{"formula": "GeSi3", "sg": "I-42d", "xc": "HSE", "calculated minimum direct band gap [eV]": 1.18, "calculated electronic band gap Eg with SOC included [eV]": 1.05}
{"formula": "Cd1 In4 Li4 S4 Se5", "sg": "P-1, #2", "xc": "r²SCAN+rVV10", "calculated minimum direct band gap [eV]": 1.87}
{"formula": "Mg4 O5 Zn1", "sg": "Cmc2_1, #36", "xc": "HSE", "calculated minimum direct band gap [eV]": 4.42, "ρ [g cm⁻³]": 3.41, "signed distance to the hull of all other phases (positive above) [meV atom⁻¹]": 72}
{"formula": "Li2NdCuOTeS", "sg": "Pmmn", "xc": "HSE", "remark": "4f levels left out", "calculated minimum direct band gap [eV]": 2.74}
{"formula": "Cu3 La1 S2 Se1", "sg": "Pnma, #62", "xc": "HSE06+D3", "calculated minimum direct band gap [eV]": 1.88, "calculated electronic band gap Eg with SOC included [eV]": 1.78, "ρ [g cm⁻³]": 6.46, "signed distance to the hull of all other phases (positive above) [meV atom⁻¹]": 24}
{"formula": "Cu2 O5 Sc2", "sg": "Pna2_1, #33", "xc": "r²SCAN", "calculated minimum direct band gap [eV]": 1.41}
{"formula": "Li1 O4 Si1 Ti1", "sg": "C222_1, #20", "case": "spin-unpolarized", "xc": "HSE", "calculated minimum direct band gap [eV]": 1.72, "ρ [g cm⁻³]": 3.75}
{"formula": "Ba1 Cu1 La1 S3", "sg": "Pnma, #62", "xc": "HSE", "calculated minimum direct band gap [eV]": 1.92, "calculated electronic band gap Eg with SOC included [eV]": 1.92}
{"formula": "Mg1 S3 Sn2", "sg": "Pnma, #62", "xc": "HSE", "calculated minimum direct band gap [eV]": 2.13, "calculated electronic band gap Eg with SOC included [eV]": 2.06, "ρ [g cm⁻³]": 3.79, "signed distance to the hull of all other phases (positive above) [meV atom⁻¹]": 111}
{"formula": "rubidium niobate (RbNbO3)", "sg": "P4mm, #99", "xc": "HSE", "calculated minimum direct band gap [eV]": 3.74}
{"formula": "Mn4Si7", "sg": "P-4c2", "xc": "HSE", "calculated minimum direct band gap [eV]": 0.88, "ρ [g cm⁻³]": 5.08, "signed distance to the hull of all other phases (positive above) [meV atom⁻¹]": 170, "measured": "density = 5.186 g/cm³ (tetragonal Mn4Si7 type); Mn4Si7 (P-4c2): smallest direct gap = 0.9 eV (film, optical absorption)"}
{"formula": "Hf1 O8 Pb3", "sg": "C2/c, #15", "xc": "HSE", "calculated minimum direct band gap [eV]": 1.67, "calculated electronic band gap Eg with SOC included [eV]": 1.69, "ρ [g cm⁻³]": 9.74, "signed distance to the hull of all other phases (positive above) [meV atom⁻¹]": 22}
{"formula": "gallium arsenate (GaAsO4)", "sg": "I-4, #82", "xc": "HSE", "calculated minimum direct band gap [eV]": 5.98, "ρ [g cm⁻³]": 3.44, "measured": "GaAsO4 (hexagonal, P3121): density = 4.2 g/cm³ (calculated from X-ray cell)"}
{"formula": "monoclinic strontium orthosilicate", "xc": "HSE", "calculated minimum direct band gap [eV]": 6.37}
{"formula": "MgSeO3·2H2O", "sg": "P21/c", "xc": "HSE", "calculated minimum direct band gap [eV]": 6.47}
{"formula": "S5 Se1 W3", "sg": "Cm, #8", "xc": "HSE06+D3", "calculated minimum direct band gap [eV]": 1.66, "calculated electronic band gap Eg with SOC included [eV]": 1.20, "ρ [g cm⁻³]": 8.51, "signed distance to the hull of all other phases (positive above) [meV atom⁻¹]": 2}
{"formula": "Cd1 Ge1 In2 N4", "sg": "Pmn2_1, #31", "xc": "HSE", "calculated minimum direct band gap [eV]": 1.44, "calculated electronic band gap Eg with SOC included [eV]": 1.44}
{"formula": "Mo1 O5 Zr1", "sg": "C2/c, #15", "xc": "HSE", "calculated minimum direct band gap [eV]": 3.62}
{"formula": "In1 Li1 O4 Zn2", "sg": "I4/mmm, #139", "xc": "HSE", "calculated minimum direct band gap [eV]": 3.88}
{"formula": "Bi4 O9 Sr3", "sg": "P1, #1", "xc": "HSE", "calculated minimum direct band gap [eV]": 3.16}
{"formula": "lead sesquioxide (Pb2O3)", "sg": "P2_1/c, #14", "xc": "r²SCAN", "calculated minimum direct band gap [eV]": 1.53}
{"formula": "calcium silicon nitride (CaSiN2)", "sg": "I-42d, #122", "xc": "HSE", "calculated minimum direct band gap [eV]": 5.58, "measured": "CaSiN2 (orthorhombic, Pbca): optical gap = 4.16 eV (powder, diffuse reflection spectrum)"}
{"formula": "Pd1 Ru1 Si2 Te2", "sg": "P2_1/c, #14", "xc": "HSE", "calculated minimum direct band gap [eV]": 0.35}
{"formula": "Bi2 Mg5 Se2", "sg": "I-42d, #122", "xc": "HSE", "calculated minimum direct band gap [eV]": 1.17, "calculated electronic band gap Eg with SOC included [eV]": 0.80}